DFT results

HSE06 hybrid DFT predicts that NiTi2O2(PO4)2 (P21/c) has a calculated band gap of 4.66 eV. HSE06 hybrid DFT predicts that NaCu2PaCl8 (P-1, #2) has a calculated band gap of 1.93 eV. HSE06 hybrid DFT gives Ba3Fe2O8 (C2/m, #12) a calculated band gap of 1.63 eV. Experimentally, Cs2TiCl6 (Fm-3m) has an optical gap of 2.54 eV (film, optical absorption onset). HSE06 hybrid DFT gives Cs2TiCl6 (Fm-3m) a calculated band gap of 3.57 eV. Experimentally, BaMn2Sb2 (I4/mmm) has a band gap of 0.41 eV (tetragonal ThCr2Si2-type, four-probe electrical resistivity). HSE06 hybrid DFT predicts that BaMn2Sb2 (I4/mmm, #139) has a calculated band gap of 0.78 eV. HSE06 hybrid DFT gives Cs3Ba(AsO4)2 (C2/m, #12) a calculated band gap of 2.43 eV. HSE06 hybrid DFT predicts that Mn15O20Br6 (Fm-3m, #225) has a calculated band gap of 1.40 eV. r2SCAN+rVV10 gives MnV2Te6 (C2/m, #12) a calculated band gap of 0.00 eV. HSE06 hybrid DFT gives Ba3MgGe2 (Ibam) a calculated band gap of 0.45 eV. Measurements on YNbO4 (monoclinic fergusonite, C2/c) find a band gap of 4.55 eV (powder, UV-vis diffuse reflectance). HSE06 hybrid DFT gives scheelite YNbO4 a calculated band gap of 5.46 eV. r2SCAN meta-GGA predicts that Pd4Cu3As (I4/mmm, #139) has a calculated band gap of 0.00 eV. HSE06 hybrid DFT predicts that Rb2CeYS4 (P2/m, #10) has a calculated band gap of 2.87 eV. HSE06 hybrid DFT gives Cs2Hg2F7 (P-1) a calculated band gap of 0.71 eV. HSE06 hybrid DFT gives Ag2CuAsO4 (P1, #1) a calculated band gap of 1.10 eV. r2SCAN meta-GGA gives La2UN4 (Pbam, #55) a calculated band gap of 1.40 eV. HSE06 hybrid DFT gives ZnZrF6 (R-3, #148) a calculated band gap of 8.50 eV. HSE06 hybrid DFT gives NiP4 (C2/c, #15) a calculated band gap of 0.00 eV. HSE06 hybrid DFT predicts that Y6As5P (C2/m, #12) has a calculated band gap of 0.00 eV. HSE06 hybrid DFT gives La2Nb2O5S2 (I4/mmm, #139) a calculated band gap of 0.00 eV. HSE06 hybrid DFT gives LiPbSeI (R3m) a calculated band gap of 2.12 eV. HSE06 hybrid DFT predicts that Y(HCO2)3 (R3m, #160) has a calculated band gap of 5.87 eV. HSE06 hybrid DFT predicts that C4H2Cl2O3 (P-1, #2) has a calculated band gap of 4.65 eV. HSE06 hybrid DFT predicts that green phase BaHo2CuO5 (remark: 4f levels left out) has a calculated band gap of 3.75 eV. HSE06 hybrid DFT predicts that YMo16O44 (P1, #1) has a calculated band gap of 0.89 eV.